Simulation summary

- Ti2In (space group Cmcm, no. 63): optB88-vdW ΔHf -0.13 eV/atom
- NaBO2 (space group I-42d, no. 122): DFT-r2SCAN ΔHf -2.40 eV/atom [measured: NaBO2 (R-3c): formation enthalpy -977 kJ/mol (298 K)]
- W2Ti2S7Se (space group P3m1, no. 156), +3% biaxial strain in the (0001) plane: rVV10 DOS within ~0.4 eV of EF 0.347 states/eV per atom, strain energy 23.45 meV per atom, average in-plane stress (tensile positive) 6.101 GPa
- Au2PdInSb (space group P3m1, no. 156): PET-OMat-S (machine-learned potential) ΔHf -0.14 eV/atom
- Co4CuAgAl2 (space group Cmmm), +1.5% biaxial strain in the (001) plane: HISS (remark: doubtful: the run may have ended in a false, metastable or unconverged electronic or spin state) magnetization M 0.86 μ_B/atom
- rock-salt GaN (space group Fm-3m), -3% biaxial strain in the (111) plane: GFN1-xTB (tight binding) lowest zone-center optical phonon frequency (negative if imaginary) 139.3 cm-1
- CsCl-type CoSi, +1% uniaxial strain along [001]: PBEsol+SOC DOS within ~0.2 eV of EF 0.875 states/eV per atom, largest single-site spin moment (m_max) 0.464 μB, maximum absolute m_orb over all atomic sites 0.013 μB
- Al4SiGe3P4 (space group Cm, no. 8): DFT-PBEsol (remark: doubtful) static relative permittivity 12.7
- ZrTiO4 (space group C2, no. 5), +3% biaxial strain in the (001) plane, other dimensions held: evGW0@PBEsol theoretical direct band gap 5.789 eV [measured: unstrained ZrTiO4 (alloy, Pbcn): band gap 3.65 eV (diffuse reflectance at room temperature)]
- Na4Zn (space group I4/mmm, no. 139): PET-OMAD-S (machine-learned potential) lowest zone-center optical phonon frequency (negative if imaginary) 51.99 cm-1
- CaGeSe2 (space group R-3m, no. 166): WC theoretical electronic band gap 1.29 eV
- AgIn2SnBi (space group P3m1, no. 156): MS2 (remark: doubtful: it includes the strain energy of another functional's geometry) ΔHf 0.06 eV/atom
- PtCo3Al4 (space group P4/mmm): SCAN (remark: doubtful: it includes the strain energy of another functional's geometry) ΔHf -0.77 eV/atom
- CoAl2 (space group P4/mmm, no. 123): DFT-r2SCAN ρ 4.274 g/cc, average nearest-neighbor distance 2.429 Å, lattice constant a 4.085 Å, lattice constant c 2.628 Å, mean distance d_avg of the 5 nearest atoms from the Al site 2.469 Å
- Pd6InSn (space group Fm-3m, no. 225): PET-OMat-S (machine-learned potential) isotropic shear modulus μ (Hill approximation) 45.67 GPa, VRH Young's modulus 123.7 GPa, elastic tensor component C11 176.3 GPa, elastic tensor component C12 124.2 GPa, elastic tensor component C44 66.52 GPa, VRH Poisson's ratio 0.354
- HfB (space group Cmcm, no. 63): DFT-PBEsol DOS within ~0.2 eV of EF 0.556 states/eV per atom, mean Fermi velocity ⟨vF⟩ 4.126 10⁵ m/s, Drude plasma energy ħω_p averaged over directions 4.940 eV, mean ρ0 × λ over crystal directions 10.82 10⁻¹⁶ Ω m²
- MgHfF6 (space group R-3, no. 148): DFT-PBEsol static relative permittivity 5.4
- Ca2ZnO3 (space group Pnma, no. 62): GW (G0W0@r2SCAN) theoretical direct band gap 4.914 eV
- Ir2CuZn4 (space group Cmmm, no. 65): DFT-PBEsol θD from the mean sound velocity 325.9 K
- wolframite NiWO4, -1.5% biaxial strain in the (100) plane: SevenNet-l3i5 (machine-learned potential) (remark: not the ground state; without LO-TO splitting) ω_max(Γ) 849 cm-1 [measured: unstrained NiWO4 (monoclinic wolframite, P2/c): highest zone-centre phonon 892 cm⁻¹ (single crystal, 300 K, polarized Raman scattering)]
- LaCuS2 (space group P3m1, no. 156), +0.75% shear strain between [0001] and [1-100]: DFT-r2SCAN (remark: without LO-TO splitting) ω_max(Γ) 321 cm-1
- Pd6AgAu3Sb2 (space group Cm): DFT-r2SCAN (remark: doubtful: it relaxed to a cell whose proportions differ from the given one's by over 8%) mean atomic volume 16.9 A^3/atom
- In4PN2Sb (space group P-4m2, no. 115): DFT-HSE06 ΔHf 0.18 eV/atom
- CsOsF6 (space group R-3m, no. 166): RS-DDH theoretical electronic band gap 6.48 eV